Computed values

Task: estimate the DFT (PBE) result for ordered Ga₀.₅Al₀.₅Sb (Pmc2₁).
Answer: hole mass (harmonic mean over directions) 0.083 m_e, shear modulus (Hill average) 28.82 GPa and Young's modulus (Hill average) 71.90 GPa

Task: estimate the PBE+rVV10L result for strontium titanate (Amm2).
Answer: theoretical smallest direct gap 2.347 eV
In the lab, SrTiO3 (Pm-3m) shows a smallest direct gap of 3.85 eV (spectroscopic ellipsometry at room temperature).

Q: What does PBE+D3(BJ) give for Au1 Cu2 I3 (P3m1) (uniaxial [11-20] strain of +2.4%) (remark: doubtful: the differences between the cells may be largely numerical noise or rounding)?
A: The electron effective mass is 0.11 electron masses.

Q: What does MS2 give for HfZrN2 (P4/mmm) (+2% biaxial strain in the (001) plane)?
A: The density of states within about 0.2 eV of the Fermi level is 0.308 states/eV per atom, the mean Fermi velocity is 10.29 10⁵ m/s, the energy relative to the unstrained cell is 17.97 meV/atom and the mean in-plane stress, positive in tension is 12.07 GPa.

Task: estimate the DFT (PBEsol) result for Na1 Sb1 (P2₁/c) (-2.4% biaxial strain parallel to (100), zero out-of-plane strain).
Answer: hole mass (harmonic mean over directions) 0.798 m_e, energy relative to the unstrained cell 6.065 meV/atom and mean in-plane stress, positive in tension -1.480 GPa

Q: What does MS2 give for a sheet of SnO (-3% uniaxial strain along a shortest lattice vector)?
A: The ionization energy is 5.71 eV.

Task: estimate the DFT (LDA) result for K2SiF6 (Fm-3m) (+0.5% biaxial strain in the (111) plane) (remark: without LO-TO splitting).
Answer: highest zone-center phonon 747 cm⁻¹
When unstrained K2SiF6 (cubic, Fm-3m) is measured, the highest zone-centre phonon is 722 cm⁻¹ (powder, infrared and INS).

Q: What does PET-OMat-S (machine-learned potential) give for Ba1 Ce1 Cl3 N1 (Ima2) (remark: without LO-TO splitting)?
A: The highest zone-center phonon is 608 cm⁻¹.

Q: What does DFT (PBE) give for YNbO4 (P21/c) (+1.2% uniaxial strain along [001]) (remark: doubtful: the differences between the cells may be largely numerical noise or rounding)?
A: The electron effective mass is 0.70 electron masses.

Task: estimate the DFT (PBE) result for Cu1 Li1 Pt1 (Imma).
Answer: theoretical band gap 0.00 eV

Q: What does PBE+D3(BJ) give for ordered MoS₀.₇₅Se₀.₇₅Te₀.₅ (Pm) (-3% biaxial strain parallel to (001))?
A: The volume is 18.9 Å³ per atom.

Q: What does DFT (PBE) give for HfZrGe2O8 (I-4) (-2% biaxial strain in the (001) plane) (remark: doubtful)?
A: The hole mass (harmonic mean over directions) is 1.488 m_e and the energy relative to the unstrained cell is 13.08 meV/atom.

Task: estimate the GW (G₀W₀@PBEsol) result for Ag1 Li7 O4 (P-43m) (in the unit cell of NaLi₇O₄).
Answer: theoretical band gap 4.30 eV

Task: estimate the DFT (PBE) result for cubic zinc sulfide.
Answer: theoretical band gap 2.22 eV
When it is measured, the band gap is 3.7 eV (sphalerite, 0 K).

Q: What does DFT (r2SCAN) give for pyrite-type HAlO₂?
A: The hole mass (harmonic mean over directions) is 1.135 m_e.

Q: What does DFT (PBEsol) give for ordered Ge₀.₅SiSn₀.₅C (Imm2) (+1% [010] uniaxial strain, lateral dimensions fixed)?
A: The density of states within about 0.2 eV of the Fermi level is 0.269 states/eV per atom, the energy relative to the unstrained cell is 0.718 meV/atom and the uniaxial stress, positive in tension is 1.403 GPa.

Task: estimate the DFT (LDA) result for an ultrathin sheet of molybdenum ditelluride (uniaxial strain of +4.5% in the sheet plane, transverse to the shortest primitive vector, no Poisson relaxation).
Answer: energy relative to the unstrained cell 18.91 meV/atom and uniaxial stress, positive in tension 3.688 N/m

Q: What does DFT (r2SCAN) give for BaSrZrPbO6 (Pmm2)?
A: The volume is 15.0 Å³ per atom.

Task: estimate the DFT (r2SCAN) result for AlSb (F-43m).
Answer: volume 29.6 Å³ per atom
When it is measured, the volume is 28.86 Å³/atom (diffraction).

Q: What does MACE-MPA-0 (machine-learned potential) give for Ba8 H2 O1 P4 (I4/mmm)?
A: The formation energy is -1.08 eV per atom.

Task: estimate the DFT (PBEsol) result for Al1 As1 Ga1 N1 (R3m).
Answer: density of states within about 0.2 eV of the Fermi level 0.336 states/eV per atom and mean Fermi velocity 6.364 10⁵ m/s

Q: What does DFT (PBE) give for Nb1 O5 Ta1 (I4mm)?
A: The theoretical band gap is 1.21 eV.

Q: What does DFT (PBEsol) give for hafnium oxide (Pca2₁)?
A: The lowest optical phonon at the zone centre (negative if imaginary) is 123.7 cm⁻¹ and the mean electronic relative permittivity is 5.074.
In experiments on HfO2 (phase not stated), the electronic permittivity is 4 (refractive index squared).

Q: What does GFN1-xTB (tight binding) give for Al1 As3 Ga1 In1 (Cm) (remark: without LO-TO splitting)?
A: The highest zone-center phonon is 358 cm⁻¹.

Task: estimate the MACE-MPA-0 (machine-learned potential) result for WCoCu (P3112) (remark: without LO-TO splitting).
Answer: highest zone-center phonon 215 cm⁻¹

Q: What does PET-MAD-S 1.6 (machine-learned potential) give for Cl1 Cs1 F1 Rb1 (P4/mmm)?
A: The bulk modulus is 18 GPa.

Q: What does vdW-DF2 give for Be3 Cd1 Hg1 Se5 (Imm2) (uniaxial [100] strain of -2.4%)?
A: The hole mass (harmonic mean over directions) is 0.339 m_e.

Task: estimate the PBE0@PBE result for Ga4 Hf1 O8 (C2/m) (in the unit cell of Ga₄GeO₈).
Answer: theoretical smallest direct gap 5.939 eV

Task: estimate the PBE+D3 result for MgZnTe2 (P3m1) (-2.4% biaxial strain in the (0001) plane).
Answer: hole mass (harmonic mean over directions) 0.313 m_e, energy relative to the unstrained cell 9.402 meV/atom and mean in-plane stress, positive in tension -2.051 GPa

Task: estimate the PET-OMat-S (machine-learned potential) result for Pb3Cd3S2Se4 (P4mm).
Answer: volume 26.2 Å³ per atom

Task: estimate the DFT (PBEsol) result for Sc2InN3 (I4/mmm).
Answer: formation energy -1.30 eV per atom

Task: estimate the DFT (PBE) result for cesium thallium trichloride (Fm-3m) (uniaxial [111] strain of -1%) (remark: doubtful).
Answer: electron effective mass 0.32 electron masses